rhombohedral ScHf₂Rh₄Zn(101̄0) surface (space group R3̄m), 6.4 Å thick by HSE12s → work function 3.63 eV
ZnMoO4, B substituting for Zn in a sheet, 1 in 6 by HSE06 → theoretical widest gap near the Fermi level 2.743 eV, theoretical gap between filled and empty levels 1.348 eV, net spin moment of the cell 1 μB, largest spin moment on one atom 0.502 μB
Mg3Gd2Ni2 (space group Cmmm), (110) surface, 7.6 Å film by HISS → density of states within about 0.2 eV of the Fermi level 0.467 states/eV per atom, spin polarisation near the Fermi level 23.41 %, largest spin moment on one atom 7.211 μB
cubic CoGaGe (space group F4̄3m) by HSE06 (remark: doubtful: it includes the strain energy of another functional's geometry) → formation energy 0.03 eV per atom
hexagonal MoMnGaC (space group P6₃mc), point defect N_C, site fraction 1/8 by r2SCAN+rVV10 → density of states within about 0.4 eV of the Fermi level 0.478 states/eV per atom, spin polarisation near the Fermi level -7.51 %, net spin moment of the cell 20.82 μB, largest spin moment on one atom 3.163 μB
Co2Ag2Cu (space group R3m) by vdW-DF-C09 → net magnetic moment 0.66 μB per atom
tetragonal HfTi₂V₂N₅(110) surface (space group I4/mmm), 6.3 Å thick by PBEsol → density of states within about 0.2 eV of the Fermi level 0.632 states/eV per atom
V3Al (space group Pm-3n), Ru substituting for Al, 1 in 8 by BEEF-vdW (remark: doubtful: it includes the strain energy of another functional's geometry) → substitution energy -0.77 eV
HgGa2Se2 (space group C2/m), (010) surface, 5.6 Å film by TM → theoretical band gap 0.81 eV
tetragonal Cs₅Hg₁₉ (space group I4/m), point defect Al_Hg (4-fold site), site fraction 1/19 by r2SCAN+SOC → density of states within about 0.4 eV of the Fermi level 0.444 states/eV per atom
tetragonal MgTiPt₆ (space group P4/mmm), neutral point defect V_Ti, 32 atoms per supercell by r²SCAN → density of states within about 0.4 eV of the Fermi level 0.703 states/eV per atom
BaSrTi2Sn4O12 (space group I4mm) by MACE-MPA-0 (machine-learned potential) (remark: doubtful: it relaxed to a cell whose proportions differ from the given one's by over 8%) → formation energy -2.37 eV per atom
tetragonal ZnSnBi₂ (space group I4̄2d), point defect Sc_Sn, site fraction 1/8 by HSEsol → density of states within about 0.4 eV of the Fermi level 0.187 states/eV per atom
triclinic ordered ZrBr₀.₅Cl₁.₅I₂ (space group P1) by r2SCAN0 → theoretical band gap 4.17 eV
orthorhombic Mo₂CoB₂ (space group Immm) by MACE-MPA-0 (machine-learned potential) → volume 10.3 Å³ per atom
TlCuHfS3 (space group Cmcm), (110) surface, 7.1 Å film by HSE06 → theoretical smallest direct gap 2.389 eV
monoclinic In₆As₅Sb (space group C2) by HSE06 → theoretical widest gap near the Fermi level 0.357 eV, theoretical gap between filled and empty levels 0.357 eV
Ru2B3 (space group P63/mmc), Sc substituting for Ru, 1 in 16 by r²SCAN → lattice constant a 2.909 Å, lattice constant c 12.97 Å, mean distance from the doped site to its 7 nearest neighbours 2.309 Å, change in volume per atom 1.395 %
RhTeBr, neutral point defect Te_Br in a sheet, 36-atom supercell, referenced to the pure elements by HSE06 (remark: doubtful: it includes the strain energy of another functional's geometry) → formation energy 1.28 eV
tetragonal LaZnPO(101) surface (space group P4/nmm), 7.3 Å thick by PBEsol → surface energy 0.88 J/m²
scheelite-type ScVO₄, point defect Zn_V, site fraction 1/4 by r²SCAN → net spin moment of the cell 3 μB, largest spin moment on one atom 0.721 μB
monoclinic ZrTa₂C₃(010) surface (space group C2/c), 14.3 Å thick by r2SCAN+rVV10+SOC → density of states within about 0.2 eV of the Fermi level 0.296 states/eV per atom
cubic NbO (space group Pm3̄m) by MS1 → density of states within about 0.4 eV of the Fermi level 0.371 states/eV per atom
Ti3AuAl2 (space group P4/mmm) by MN15-L → density of states within about 0.4 eV of the Fermi level 0.822 states/eV per atom
monoclinic SnGeSe₃ (space group P2₁/c), atomically thin sheet, N = 2 layers by HISS → theoretical band gap 1.92 eV
Ca2Ir4ZnGa3 (space group P-4m2), neutral Ir vacancy (site 2 of 3), 40-atom cell by r²SCAN → density of states within about 0.4 eV of the Fermi level 0.375 states/eV per atom
HgGe2S2 (space group R-3m) by SCAN+rVV10 (remark: doubtful: it includes the strain energy of another functional's geometry) → formation energy -0.22 eV per atom
orthorhombic ScPtAl(001) surface (space group Pnma), 3.8 Å thick by r²SCAN → work function 3.14 eV
cubic KUO₃ (space group Pm3̄m) by HSE06 → largest spin moment on one atom 1.067 μB [experiment: ordered moment 0.2 μB (for U, low-temperature neutron powder diffraction)]
monoclinic UPd₂S₄ (space group C2/c), point defect P_S, site fraction 1/16 by PBEsol → net spin moment of the cell 6.999 μB, largest spin moment on one atom 1.776 μB
orthorhombic BeCd₂O₃(110) surface (space group Cmc2₁), 10.0 Å thick by HSE06 → electron affinity 4.39 eV
La6RhCo (space group R-3), (11-20) surface, 10.1 Å film by r²SCAN → mean distance to the nearest neighbour 2.673 Å, distance between the film's outermost nuclei 8.709 Å, shortest distance between two atoms 2.193 Å